## Hf2FeCu(110) surface [Fm-3m, #225], 8.9 Å film
r2SCAN+rVV10 results
calculated band gap: 0.00 eV

## SrMnO3 [Pm-3m]
r2SCAN results
volume per atom: 11.0 Å³/atom
observed: SrMnO3 (P63/mmc): volume = 11.64 Å³/atom (diffraction)

## GaAl2AsSb2 [Cm], (010) surface, 8.5 Å film
WC results
E_vac − E_CBM: 4.12 eV

## Pt5P2(001) surface [C2/c, #15], 3.7 Å film
PBEsol results
calculated band gap: 0.00 eV

## Ti4C2AsP(11-20) surface [P-6m2, #187], 7.8 Å film
LDA results
remark: doubtful: it includes the strain energy of another functional's geometry
E_surf: 2.50 J/m²

## Sc2TiNbGe2 [P-4m2]
TASK results
electronic DOS in a window of about ±0.2 eV centered on the Fermi energy: 0.618 states/eV per atom

## Hf2PbC(11-20) surface [P63/mmc, #194], 8.3 Å film
PBEsol results
electronic DOS in a window of about ±0.2 eV centered on the Fermi energy: 0.477 states/eV per atom

## Sn3Si5CGe7 [Cm], neutral Si vacancy (site 3 of 5), 48-atom cell
LDA results
electronic DOS in a window of about ±0.4 eV centered on the Fermi energy: 0.171 states/eV per atom

## Hf4Fe4Ir2Rh2Al3In [Fmm2, #42]
TPSS results
remark: doubtful: it includes the strain energy of another functional's geometry
ΔE_mix vs. P-4m2 Hf2Fe2IrRhAl2 and P-4m2 Hf2Fe2IrRhIn2: 4.680 meV/atom

## PoSe [P4/mmm, #123]
PBEsol results
bulk modulus B: 55 GPa

## La2CoMnO6(010) surface [P21/c, #14], 5.4 Å film
HSE06 results
mean nearest-neighbour (NN) spacing: 1.960 Å
height difference between the highest and lowest nuclei in the film: 4.612 Å
minimum distance between any two atoms: 1.798 Å

## LiBa2CuP2(11-20) surface [P-6m2, #187], 6.4 Å film
HSE06 results
calculated band gap: 1.15 eV

## SrNiCu2Ga4(10-10) surface [R-3m, #166], 5.9 Å film
HSE03 results
calculated band gap: 0.00 eV

## MgSnO2 [Pmm2, #25], sheet, 2 layers
r2SCAN+rVV10 results
remark: doubtful
E_vac − E_CBM: 2.10 eV

## Hf2MoC2N [Imm2, #44]
PBEsol results
volume per atom: 11.3 Å³/atom

## Ca2Pt3InGa4 [C222, #21], germanium-for-gallium substitution (site 1 of 3), 1 in 12
r2SCAN results
unit-cell parameter a: 5.999 Å
lattice parameter b: 5.994 Å
unit-cell edge length c: 10.89 Å
average bond length at the dopant site (4 nearest neighbors): 2.507 Å
lattice volume change on a per-atom basis: 0.120 %

## Y2Pd2Pt4Si [C2/m]
r2SCAN results
crystal density: 12.58 g/cc
mean nearest-neighbour (NN) spacing: 2.503 Å
unit-cell parameter a: 9.850 Å
lattice parameter b: 5.628 Å
unit-cell edge length c: 6.607 Å
∠(a, c) of the conventional cell: 120.2 °

## tetragonal YOCl
LDA results
calculated minimum direct energy gap: 4.899 eV

## ScNi2Al2 [P4/nmm], (100) surface, 7.6 Å film
HSE06 results
electronic DOS in a window of about ±0.2 eV centered on the Fermi energy: 0.354 states/eV per atom

## ordered Hf2In0.5Ga0.5 [P4/mcc, #124], neutral indium-on-gallium antisite, 24-atom cell
optB88-vdW results
electronic DOS in a window of about ±0.4 eV centered on the Fermi energy: 1.026 states/eV per atom

## GdYPd6In [P3m1, #156]
PBEsol results
ΔE_mix vs. P-3m1 Gd2Pd6In and P-3m1 Y2Pd6In: -0.140 meV/atom
Voigt-Reuss-Hill Poisson ratio ν_VRH: 0.412
longitudinal wave velocity of the polycrystalline aggregate: 3.926 km/s
aggregate shear-wave velocity VS: 1.518 km/s
Debye temperature (elastic): 194.1 K

## SrLa3Zn2(101) surface [P4/mmm, #123], 10.9 Å film
r2SCAN results
E_surf: 0.81 J/m²

## Ga6SbAs5 [P31m, #157], neutral gallium interstitial, 36-atom cell, from the pure elements
PBEsol results
remark: doubtful
formation energy E_f: 1.64 eV

## Ta3Mn [P4/mmm], Hf substituting for Ta (13-fold site), 1 in 24
HSE06 results
remark: doubtful: it includes the strain energy of another functional's geometry
energy of substitution: 0.36 eV

## Nb3WC4(11-20) surface [R-3m, #166], 6.3 Å film
PBEsol results
E_surf: 3.15 J/m²

## MgCu5 [F-43m], neutral Cu vacancy (6-fold site), 48-atom cell, Cu-rich
SOGGA results
remark: doubtful: it includes the strain energy of another functional's geometry
formation energy E_f: 1.09 eV

## L12 NbRh3
SevenNet-l3i5 (machine-learned potential) results
formation energy: -0.52 eV atom⁻¹

## TaMoCo4 [C2/m]
r2SCAN+rVV10 results
electronic DOS in a window of about ±0.4 eV centered on the Fermi energy: 1.094 states/eV per atom
spin polarization ratio near the Fermi energy: -13.16 %
maximum atom-resolved spin moment: 1.848 μB

## Hf6ZrTiN2 [Fm-3m, #225]
PBEsol results
bulk modulus B: 157 GPa

## MgCd3Sn2O8 [Imm2, #44], indium-for-tin substitution, 1 in 4
LDA results
remark: doubtful
net spin magnetization integrated over the cell: 0.000 μB
maximum atom-resolved spin moment: 0.000 μB

## Zr3PtPd2Al3 [P-62m], (10-10) surface, 17.9 Å film
HSE06 results
WF: 3.57 eV

## Mg3AuZn2 [P4/mmm]
HSE06 results
remark: doubtful: it includes the strain energy of another functional's geometry
formation energy: -0.24 eV atom⁻¹